Simulation summary

orthorhombic Pb₃O₂F₂ (Immm) was studied in r²SCAN+rVV10, where its calculated band gap equals 1.7 eV. Within PBE, rhombohedral Sc₂NH (R-3m) is found to have a calculated band gap of 0.0 eV. Within HSE06, β-GaTe is found to have a calculated band gap of 0.9 eV. Experimentally, GaTe (P63/mmc) has a smallest direct gap of 1.45 eV (film, optical transmission). Within GW (G₀W₀@r²SCAN), tetragonal potassium platinum iodide (K₂PtI₆) (I4/m) (start: r²SCAN) is found to have a calculated band gap of 1.9 eV. In experiments on K2PtI6 (P4/mnc), the optical gap is 1.36 eV (powder). Within HSE06, orthorhombic SbOCl (Pnma) is found to have a calculated band gap of 3.2 eV. Within r²SCAN, TaRhP2 (P63/mmc) is found to have a calculated band gap of 0.0 eV. Tl2AgScCl6 (C2/m) was studied in DD-RSH-CAM with spin-orbit coupling, where its calculated band gap equals 5.7 eV. Within HSE06, orthorhombic SrGa₂Br₅Cl (P2₁2₁2₁) is found to have a calculated band gap of 4.5 eV. Within HSE06, monoclinic rubidium mercury fluoride (RbHgF₃) (P2₁/m) is found to have a calculated band gap of 4.0 eV. DyReSi2 (Cmcm) was studied in r²SCAN (remark: 4f levels left out), where its calculated band gap equals 0.0 eV. Cd(NH3)2Br2 (Cmm2) was studied in HSE06, where its calculated band gap equals 4.6 eV. Within HSE06, monoclinic KSi₂N₃ (P2₁/c) is found to have a calculated band gap of 4.5 eV.